At the vdW-DF-cx level, pyrite-type SiP2 (space group Pa-3) shows a volume per atom of 15.6 Å^3/atom. Experimentally, it has a volume of 15.28 Å³/atom (diffraction). According to hybrid DFT (HSE06), RbSn2Br5 (space group I4/mcm) has a calculated direct gap Eg^dir of 3.34 eV. Measurements on it find a band gap of 3.08 eV (powder, diffuse reflectance). At the HSE06+D3 level, CrF3 (chromic fluoride) (space group R-3c) (remark: D3 may have made this false) shows a volume per atom of 11.9 Å^3/atom. At the revTPSS level, alpha-gallium(III) fluoride shows a formation energy from the elements of -2.57 eV/atom. Experimentally, it has a formation enthalpy of -1163 kJ/mol (298 K).